First-principles data

PBEsol gives ordered Cd₀.₇₅Hg₀.₂₅Te (space group P4̄3m) (4 GPa) a volume of 31.8 Å³/atom.

GFN1-xTB (tight binding) gives TiO₂ (space group Fd3̄m) (4.5 GPa) a volume of 20.0 Å³/atom. Experimentally, TiO2 (P42/mnm) at ambient pressure has a volume of 10.41 Å³/atom (diffraction).

PBE+D3(BJ) predicts that 1T-SnSe₂ (space group P3̄m1) (+1.5% axial strain in the [11̄00] direction) has a volume of 25.7 Å³/atom. In the lab, unstrained SnSe2 (P-3m1) shows a volume of 25.73 Å³/atom (diffraction).

LDA gives Y₆ScInN₈ (space group C2/m) (+2.4% axial strain in the [001] direction) a volume of 13.6 Å³/atom.

revPBE predicts that CaLu2CrO6 (space group R-3) has a volume of 13.1 Å³/atom.

SevenNet-0 (machine-learned potential) predicts that ordered Mg₀.₂₅Zn₀.₇₅S (space group P3m1) has a volume of 20.9 Å³/atom.

MACE-MPA-0 (machine-learned potential) predicts that NbCo2 (space group P6422) (at 4.5 GPa) has a volume of 12.9 Å³/atom. In the lab, NbCo2 (Fd-3m) at ambient pressure shows a volume of 12.95 Å³/atom (diffraction).

PBE predicts that MnZn (space group Pm-3m) has a volume of 13.5 Å³/atom. Experiment gives it a volume of 14.47 Å³/atom (diffraction).

PBEsol gives Pb₂ZrTiO₆ (space group P4mm) a volume of 13.5 Å³/atom.

r2SCAN gives Na3As-type Li₃P (+3% isotropic strain within the (0001) plane) a volume of 15.5 Å³/atom. In the lab, unstrained Li3P (P63/mmc) shows a volume of 14.63 Å³/atom (167 K, diffraction).

EAM (force field) predicts that TiMoAl₄ (space group Amm2) (-1% isotropic strain within the (010) plane) (remark: doubtful: it relaxed to a cell whose proportions differ from the given one's by over 8%) has a volume of 17.1 Å³/atom.

r2SCAN predicts that YSc₂N₃ (space group P3̄m1) (+1.6% axial strain in the [11̄00] direction) has a volume of 12.6 Å³/atom.